Calculated properties

1. Ru<sub>5</sub>Al<sub>3</sub> (Cmmm, orthorhombic): DFT-PBEsol volume 13 Å³/atom
2. CoTeO (P4/nmm, tetragonal): DFT-HSE06 density of states within about 0.4 eV of the Fermi level 0.204 states/eV per atom
3. CoPt<sub>6</sub>Al (P4/mmm, tetragonal): DFT-PBEsol volume 14 Å³/atom
4. Eu<sub>2</sub>Pd<sub>2</sub>Ag (C2/c, monoclinic): DFT-HSE06 net magnetic moment 2.8 μB/atom
5. Si13C (I-4m2): DFT-PBEsol density of states within about 0.4 eV of the Fermi level 0.070 states/eV per atom
6. HfOBr<sub>2</sub> (R3m, rhombohedral), at 0.5 GPa: HSE06+D3 volume 20 Å³/atom
7. NiFe<sub>3</sub>O<sub>6</sub> (Cmmm, orthorhombic), ε_[001] = -1.5%, uniaxial: PET-OMat-S (machine-learned potential) volume 11 Å³/atom
8. Cu3Au-type Ni<sub>3</sub>In, shear strain of +4.5% between the [001] and [110] directions: DFT-HSE06 density of states within about 0.2 eV of the Fermi level 0.317 states/eV per atom, spin polarisation near the Fermi level -6.02 %, largest spin moment on one atom 0.581 μB, energy relative to the unstrained cell 8.329 meV/atom, shear stress 4.402 GPa
9. Zr<sub>2</sub>OsCo (R-3m, rhombohedral), +1.5% (110) biaxial strain: DFT-PBEsol (remark: not the ground state) lattice constant c 11.04 Å, density 10.71 g/cm³, mean distance to the nearest neighbour 2.756 Å, shortest distance from Os to its first shell of neighbours 2.765 Å, longest distance from Os to its first shell of neighbours 2.816 Å, strain normal to the (110) plane -1.544 %
10. Ag (Fm-3m), -0.75% biaxial strain in the (111) plane: DFT (LDA) (remark: doubtful: the k-mesh, or the interpolation on it, may be too coarse) volume 16 Å³/atom; vs experimental value: unstrained Ag (Fm-3m): volume 17.06 Å³/atom (diffraction)
11. BaVAs<sub>2</sub>O<sub>8</sub> (C2/m, monoclinic), at 5 GPa: PET-OMat-S (machine-learned potential) volume 14 Å³/atom; vs experimental value: BaVAs2O8 (P21/c) at ambient pressure: volume 13.99 Å³/atom (diffraction)
12. RuCoAg<sub>2</sub>Al<sub>6</sub> (P3m1, trigonal), -2.4% (10-10) biaxial strain: DFT-PBEsol density of states within about 0.2 eV of the Fermi level 0.351 states/eV per atom, energy relative to the unstrained cell 14.40 meV/atom, mean in-plane stress, positive in tension -6.232 GPa